Calculated properties

Measurements on unstrained SiC (phase not stated) find a hole mass of 1 m_e (mean value). When 8H-SiC (+1.6% biaxial (10-10) strain at constant perpendicular cell length) is calculated with GFN1-xTB (tight binding), the hole conductivity effective mass (directional harmonic mean) is 0.987 m₀.

In experiments on SnTiO3 (R-3), the band gap is 1.82 eV (powder, diffuse reflectance). When SnTiO3 (tin titanium oxide) [#148] is calculated with HSE, the calculated VBM–CBM gap is 2.50 eV.

We ran GGA-PBE on ordered Mg0.5Cd0.5Se [#160] and found that its calculated VBM–CBM gap is 1.13 eV.

In experiments on SnSSe (alloy, P-3m1), the band gap is 1.59 eV (nanostructure, diffuse reflectance). We ran r2SCAN+rVV10 on SnSSe [#10] and found that its calculated VBM–CBM gap is 1.08 eV.

When ordered ZnS0.5Se0.5 [#166] is calculated with rev-vdW-DF2, the average DOS within approximately ±0.2 eV of the Fermi level is 0.211 states/eV per atom.

When antifluorite Rb2S is calculated with GW (G₀W₀@PBEsol), the calculated minimum vertical band gap is 4.010 eV.

When GeSi2O6 [#5] (under biaxial strain of -0.5% in the (001) plane) is calculated with r²SCAN, the calculated minimum vertical band gap is 5.679 eV.

When a sheet of InS (indium sulfide) is calculated with GGA-PBE (remark: without LO-TO splitting), the highest Γ-point phonon frequency is 279 cm^-1.

When ZnLa2O4 (zinc lanthanum oxide) [#139] is calculated with GGA-PBEsol (remark: without LO-TO splitting), the highest Γ-point phonon frequency is 658 cm^-1.

When Al4NPAs2 [#160] is calculated with GFN1-xTB (tight binding), the elastic tensor component C44 is 20.74 GPa, the ν_H is 0.345, the H_V (empirical estimate) is 3.788 GPa, the polycrystalline longitudinal elastic wave velocity v_l is 5.701 km s⁻¹, the aggregate shear-wave velocity V_S is 2.773 km s⁻¹ and the Debye temperature derived from elastic moduli is 346.1 K.

When Sn6PbSi3 (tin lead silicide) [#8] is calculated with SevenNet-0 (machine-learned potential), the G_VRH is 13.26 GPa, the E_VRH is 36.30 GPa, the ν_H is 0.369, the polycrystalline longitudinal elastic wave velocity v_l is 3.495 km s⁻¹, the aggregate shear-wave velocity V_S is 1.591 km s⁻¹ and the Debye temperature derived from elastic moduli is 168.5 K.

When Ni2Cu3 intermetallic [#166] (uniaxial strain ∥ [0001]: +3%) is calculated with AM05 (remark: doubtful), the total magnetic moment per atom is 0.00 μB per atom.

Experimentally, unstrained HgTe (phase not stated) has an electron mass of 0.03 m_e (weighted average over directions). When HgTe (mercury telluride) [#154] (under biaxial strain of -2% in the (0001) plane) is calculated with r²SCAN (remark: doubtful), the electron band mass is 0.26 m₀.

When VTa2NbC4 [Pmm2] (-0.75% uniaxial strain along [100]) is calculated with GGA-PBEsol, the elastic strain energy is 0.957 meV atom⁻¹ and the stress along the uniaxial loading direction (positive for tension) is -3.697 GPa.

We ran LDA on InAl2P3 [P3m1] (+2% uniaxial strain along [1-100]) and found that its elastic strain energy is 3.039 meV atom⁻¹ and its stress along the uniaxial loading direction (positive for tension) is 2.242 GPa.

We ran GGA-PBEsol on Fe3Co3Mg2C2 (iron cobalt magnesium carbide) [#99] (uniaxial strain ∥ [110]: +1%) and found that its average DOS within approximately ±0.2 eV of the Fermi level is 0.729 states/eV per atom, its spin polarisation near the Fermi level is -68.68 %, its maximum spin magnetic moment on a single atom is 1.433 μ_B, its elastic strain energy is 0.920 meV atom⁻¹ and its stress along the uniaxial loading direction (positive for tension) is 2.660 GPa.

We ran GGA-PBE on MoSi2C3 [#186] and found that its average DOS within approximately ±0.4 eV of the Fermi level is 0.304 states/eV per atom.

When KNaTiO3 [C2/c] (+3% uniaxial strain along [010]) is calculated with GGA-PBE (remark: doubtful), the electron band mass is 3.99 m₀.

We ran r²SCAN on AlBN2 [#160] and found that its volume is 8.2 Å^3/atom.

We ran PBE+U on TiCrO3 (titanium chromium oxide) [#155] (under biaxial strain of +3% in the (0001) plane) (remark: doubtful) and found that its average DOS within approximately ±0.2 eV of the Fermi level is 0.546 states/eV per atom and its spin polarisation near the Fermi level is 20.19 %.

In experiments on PbS (Fm-3m), the volume is 25.91 Å³/atom (150 K, diffraction). When galena (PbS) [Fm-3m] is calculated with optB86b-vdW, the volume is 26.4 Å^3/atom.

We ran PET-OMat-S+D3(BJ) (machine-learned potential) on KCuH3 (potassium copper hydride) [#140] (uniaxial strain ∥ [110]: -2.4%) and found that its frequency of the lowest Γ-point optical mode (negative values denote imaginary frequencies) is 95.94 cm^-1.

When In2GaAlSb4 (indium gallium aluminum antimonide) [#115] (uniaxial strain ∥ [001]: +1%) is calculated with PBE+D3(BJ) (remark: doubtful: the gap is so narrow that the bands may be crossed or inverted), the calculated VBM–CBM gap is 0.08 eV.

When RbKSn2O3 (rubidium potassium tin oxide) [#166] (under biaxial strain of -1% in the (0001) plane) is calculated with GGA-PBEsol, the frequency of the lowest Γ-point optical mode (negative values denote imaginary frequencies) is -65.22 cm^-1.

We ran WC on TaCrN2 [Imm2] and found that its average DOS within approximately ±0.2 eV of the Fermi level is 0.563 states/eV per atom and its average electron speed at the Fermi level is 2.645 10⁵ m/s.

We ran MACE-MPA-0 (machine-learned potential) on ordered Mg0.5Zn0.5O [#156] (P3m1 configuration, 17% heteroatomic pairs) and found that its energy measured from that of the P3m1 ordering with an unlike-pair fraction of 33% is 2.031 meV atom⁻¹.

When Hg2HfSe4 (mercury hafnium selenide) [#82] is calculated with RPBE, the frequency of the lowest Γ-point optical mode (negative values denote imaginary frequencies) is 28.86 cm^-1.

When Zr3Ge3N8 [#44] is calculated with PET-OMat-S+D3(BJ) (machine-learned potential), the frequency of the lowest Γ-point optical mode (negative values denote imaginary frequencies) is 93.80 cm^-1.

We ran GGA-PBE on B1 YS and found that its average DOS within approximately ±0.2 eV of the Fermi level is 0.465 states/eV per atom, its average electron speed at the Fermi level is 8.565 10⁵ m/s, its direction-averaged ω_p is 6.723 eV and its ρ × λ (directional average) is 10.03 10⁻¹⁶ Ω m².

We ran SevenNet-0 (machine-learned potential) on MgCdZrGeO6 [R3] and found that its K_0 is 165 GPa.

As measured, unstrained CdTe (F-43m) has a volume of 34.01 Å³/atom (diffraction). We ran PBE+D3(BJ) on zinc blende CdTe (uniaxial strain ∥ [001]: +2.4%) and found that its volume is 35.3 Å^3/atom.

When TaMnSi (tantalum manganese silicide) [#189] is calculated with GGA-PBEsol, the total magnetic moment per atom is 0.21 μB per atom.